First-principles data

YScNb3C4 (yttrium scandium niobium carbide) (Cm) was studied in PET-OMAD-S (machine-learned potential), where its average volume per atom equals 13.3 A^3/atom.

Fr2NaLiSe2 (francium sodium lithium selenide) (P-4m2) (+3% uniaxial strain parallel to [100]) was studied in DFT-HSE06, where its c equals 8.109 Å, its mass per unit volume equals 5.274 g/cm^3, its mean NN distance equals 3.113 Å, its minimum first-shell coordination distance d_min of Na equals 2.838 Å, its d_max from Na to its first coordination shell equals 2.893 Å and its mean lateral strain ε_lat equals -0.925 %.

Ni3Sb (nickel antimonide) (P63/mmc) was studied in DFT-PBEsol, where its ΔH_f equals -0.17 eV per atom. In the lab, Ni3Sb (δ, Pmmn) shows a formation enthalpy of -75.3 kJ/mol.

Within sX-LDA, TeAsI (P3m1) is found to have an average volume per atom of 30.0 A^3/atom.

C4H4N8 (P21/c) was studied in BEEF-vdW, where its calculated E_gap equals 2.46 eV.

Within HSE06+D3, CH3SiNO (Pnma) (biaxially strained by +2% in the (001) plane) is found to have a calculated minimum direct band gap of 7.207 eV, a strain energy of 0.319 meV per atom and an avg. in-plane stress (+ = tension) of 0.230 GPa.

Within rev-vdW-DF2, HfSn3S5Te3 (P3m1) is found to have a density of states within about 0.4 eV of the Fermi energy of 0.322 states/eV per atom.

Within GLLB-SC, Mg2BeCd3S6 (magnesium beryllium cadmium sulfide) (P3m1) is found to have an effective mass of electrons of 0.29 m_0.

Within PET-OMat-S+D3(BJ) (machine-learned potential), Ca4P2HBr (R-3m) is found to have a G_H of 21.41 GPa, a Young's modulus E in the Hill approximation of 53.01 GPa, a C11 of 75.99 GPa, a C12 of 28.80 GPa, a C13 of 23.56 GPa and a C33 of 32.12 GPa.

Mn2VGa3 intermetallic (P4/mmm) was studied in PET-OMat-S (machine-learned potential), where its G_H equals 55.11 GPa, its Young's modulus E in the Hill approximation equals 143.0 GPa, its C11 equals 231.6 GPa, its C12 equals 22.78 GPa, its C13 equals 93.33 GPa and its C33 equals 176.1 GPa.

Within WC, Na3Mn2BiO6 (C2) (remark: doubtful) is found to have a harmonic mean of the directional hole effective masses of 1.998 m_0.

Within MGGAC, Ga5InN6 (gallium indium nitride) (Pmm2) is found to have a calculated E_gap of 1.67 eV.

Within RPA@r2SCAN, PdAu2 (Cmcm) is found to have an energy relative to the I4/mmm ordering of -12.29 meV per atom.

Within DFT-PBEsol, ZnLuAlSe4 (zinc lutetium aluminum selenide) (I-4) is found to have a unit-cell parameter a of 6.100 Å, a c of 9.929 Å, a mass per unit volume of 5.243 g/cm^3, a mean NN distance of 2.443 Å, a minimum first-shell coordination distance d_min of Se of 2.393 Å and a d_max from Se to its first coordination shell of 2.687 Å.

La2Sc3Ga2N7 (lanthanum scandium gallium nitride) (I4mm) was studied in DFT-r2SCAN, where its density of states within about 0.4 eV of the Fermi energy equals 0.226 states/eV per atom.

thortveitite (Sc2Si2O7) (C2/m) was studied in DFT-PBEsol, where its mass per unit volume equals 3.387 g/cm^3, its mean NN distance equals 1.715 Å, its unit-cell parameter a equals 6.487 Å, its cell length b equals 8.502 Å, its c equals 4.702 Å and its conventional unit-cell parameter β equals 102.6 degrees. When it is measured, the density is 3.3 g/cm³ (thortveitite) and a = 6.503, b = 8.498, c = 4.682 Å (structure refinement, on the paper's own axes).

FeNO4 (C2) was studied in DFT-r2SCAN, where its highest spin moment of any atom equals 3.964 μ_B.

Within MACE-MPA-0 (machine-learned potential), Pb5S2SeTe2 (I4mm) is found to have an average volume per atom of 31.7 A^3/atom.

Within BEEF-vdW, Hf5Zn2Al intermetallic (I4/mmm) is found to have a ΔH_f of -0.19 eV per atom.

PtS (P42/mmc) (-1.5% biaxial strain in the (001) plane) was studied in DFT (LDA) (remark: doubtful: the gap is so narrow that the bands may be inverted), where its harmonic mean of the directional hole effective masses equals 0.281 m_0.

V2IrNi2Si4 (P3m1) was studied in SCAN, where its density of states within about 0.2 eV of the Fermi energy equals 0.387 states/eV per atom, its degree of spin polarisation around E_F equals 33.95 % and its highest spin moment of any atom equals 0.751 μ_B.

NaCd2InS4 (sodium cadmium indium sulfide) (Fmm2) was studied in DFT-r2SCAN, where its average volume per atom equals 26.0 A^3/atom.

Within CAM-B3LYP, AgI3 (R-3m) is found to have a calculated minimum direct band gap of 3.471 eV.

Sr2AgAuO4 (strontium silver gold oxide) (C2/m) was studied in DFT (LDA) (remark: doubtful), where its effective mass of electrons equals 1.10 m_0.

L10 CoNi (P4/mmm) (started as Cmmm) was studied in MS1, where its density of states within about 0.2 eV of the Fermi energy equals 0.674 states/eV per atom, its avg. Fermi velocity v_F equals 4.578 10⁵ m/s, its degree of spin polarisation around E_F equals -56.24 %, its highest spin moment of any atom equals 1.907 μ_B and its total-energy difference E − E_P4/mmm equals -2.07 meV per atom. Measurements on CoNi (Fm-3m) find an ordered moment of 1.8 μB (for Co, neutron diffraction).

C3Si7 (Cm) (biaxially strained by +1.6% in the (001) plane) was studied in MEAM (force field), where its average volume per atom equals 14.4 A^3/atom.

SrZn2InGe (I4mm) was studied in DFT-r2SCAN, where its mass per unit volume equals 6.107 g/cm^3, its mean NN distance equals 2.781 Å, its unit-cell parameter a equals 4.401 Å, its c equals 11.39 Å and its mean distance between the zinc site and the 8 closest atoms equals 2.886 Å.

Within optB86b-vdW, Nb4WCr3N4 (niobium tungsten chromium nitride) (Amm2) is found to have a density of states within about 0.4 eV of the Fermi energy of 0.383 states/eV per atom.

Within DFT-PBEsol, Ba2SrSn2O7 (barium strontium tin oxide) (I4/mmm) (at 15 GPa) is found to have an effective mass of electrons of 0.39 m_0.

Mg2PbZnTe4 (magnesium lead zinc telluride) (Pm) (using the Mg2HgZnTe4 cell parameters) was studied in AK13, where its harmonic mean of the directional hole effective masses equals 0.561 m_0.

Within DFT-r2SCAN, ScCsSe2O8 (P-3m1) (using the ScTlSe2O8 cell parameters) is found to have an absorption edge at α = 10 μm⁻¹ of 5.535 eV, a R(589 nm) of 7.570 %, a refractive index n (λ = 589 nm) of 1.759, an imaginary refractive index (589 nm) of 0.000, a refractive index n (λ = 193 nm) of 1.794 and an imaginary refractive index (193 nm) of 0.921.

Within DFT-PBEsol, ordered GaSb0.25As0.75 (P63mc) is found to have an average volume per atom of 24.1 A^3/atom.